Simulation summary

wurtzite-stannite CdCu2GeS4, [001] axis strained uniaxially by -0.8% by DFT-r2SCAN => mean electron mass 0.15 m_e
monoclinic SnZnSc2N4 (Pm) by DFT (LDA) (remark: doubtful: it includes the strain energy of another functional's geometry) => energy of formation -1.1 eV/atom
RhPd8 (I4/mmm), +0.75% biaxial strain in the (001) plane by DFT-r2SCAN => volume 15 Å³/atom
orthorhombic CuInCsSe2 (Cmme) by DFT-r2SCAN => density 5.021 g/cm³, mean distance to the nearest neighbour 2.752 Å, lattice constant a 5.779 Å, lattice constant b 15.06 Å, lattice constant c 7.133 Å, mean distance from the Cu site to its 4 nearest neighbours 2.458 Å
C4H6Te4 (P21/c) by PBEsol+D3(BJ) => density of states within about 0.4 eV of the Fermi level 0.124 states/eV per atom
monoclinic ordered Sb2Se1.25S0.25Te1.5 (Cm) by r2SCAN+D3(BJ) => shortest distance from Se to its first shell of neighbours 2.771 Å, longest distance from Se to its first shell of neighbours 2.879 Å
rhombohedral CS2 (R-3c), pressure: 1 GPa by DD-r2SCANH => calculated band gap 5.0 eV
monoclinic BaS6 (C2/c) by HSE12s => calculated smallest direct gap 1.824 eV
monoclinic Sn3Nb2Se10 (C2/m) by rev-vdW-DF2 => energy of formation -0.5 eV/atom
tetragonal MnSrBaO4 (I4mm) by PBEsol+U => largest spin moment on one atom 3.034 μB
Cr2Mn3Al (P4/mmm), at 10 GPa by DFT-r2SCAN => change in volume -3.592 %
tetragonal InCuOTe (P4/nmm) by SevenNet-l3i5 (machine-learned potential) => volume 18 Å³/atom
tetragonal AuCsC2 (P4_2/mmc) by DFT-HSE06 => volume 31 Å³/atom
tetragonal Cu2BeGeS4 (I-4), (001)-plane biaxial strain: -0.5% by DFT-HSE06 => volume 17 Å³/atom
tetragonal RhCaN (P4_2/mmc) by DFT-HSE06 => calculated band gap 0.0 eV
orthorhombic ordered NbRuGe0.5Si0.5 (Pmc2_1) by PET-OMat-S (machine-learned potential) => bulk modulus 211 GPa
YBiO2Te (P21/m) by optPBE-vdW => mean electron mass 0.80 m_e
orthorhombic ZnGeN2 (Pna21), +2.25% uniaxial strain along [100] by DFT-r2SCAN => volume 12 Å³/atom; vs expt.: unstrained ZnGeN2 (Pna21): volume 11.40 Å³/atom (diffraction)
monoclinic ordered HgGeTe0.5Se0.5 (P2_1/m) by WC+SOC => calculated band gap 0.0 eV
tetragonal AuPdMn2Sb2 (P-4m2) by DFT-PBEsol => density 8.966 g/cm³, mean distance to the nearest neighbour 2.678 Å, lattice constant a 4.400 Å, lattice constant c 6.283 Å, mean distance from the Pd site to its 8 nearest neighbours 2.669 Å
Hf3Zr3Ge2Si (P-62m) by PET-OMat-S (machine-learned potential) (remark: without LO-TO splitting) => top optical phonon 411 cm-1
ferberite (FeWO4) (P2/c), +2.25% biaxial strain in the (001) plane, other dimensions held by DFT-r2SCAN => mean distance to the nearest neighbour 1.905 Å, shortest distance from O to its first shell of neighbours 1.820 Å, longest distance from O to its first shell of neighbours 2.148 Å
triclinic C4H4Cl2 (P-1) by DFT (LDA) => mean electron mass 1.49 m_e
trigonal CMn2 (P-3m1) by AM05 => volume 9 Å³/atom
tetragonal NiCo2Fe (I-4m2) by MEAM (force field) (remark: without LO-TO splitting) => top optical phonon 289 cm-1
BaBiSeS (R3m) by HSE12s => calculated band gap 0.0 eV
hexagonal AlS (P6_3/mmc) by DSH => calculated smallest direct gap 3.565 eV
orthorhombic YCd2SrTe4 (Imma), 62% unlike-species pairs, Imma ordering by r2SCAN+D3(BJ)-ATM+SOC (remark: doubtful: it includes the strain energy of another functional's geometry) => energy relative to the P2/m order -7.947 meV/atom
monoclinic Pb3Y4Si5 (C2) by DFT (LDA) (remark: doubtful: it includes the strain energy of another functional's geometry) => energy of formation -0.3 eV/atom
orthorhombic Sc2O3 (Pbca), (100)-plane biaxial strain: +2.4% by PET-OMAD-S (machine-learned potential) => volume 12 Å³/atom; vs expt.: unstrained Sc2O3 (Ia-3): volume 11.92 Å³/atom (diffraction)
GaScAl2N4 (I-4m2) by DFT-PBEsol => calculated smallest direct gap 1.901 eV
Ni5PdIn2 (I4/mmm) by DFT-PBEsol => density 9.984 g/cm³, mean distance to the nearest neighbour 2.637 Å, lattice constant a 5.323 Å, lattice constant c 7.389 Å, mean distance from the Pd site to its 12 nearest neighbours 2.645 Å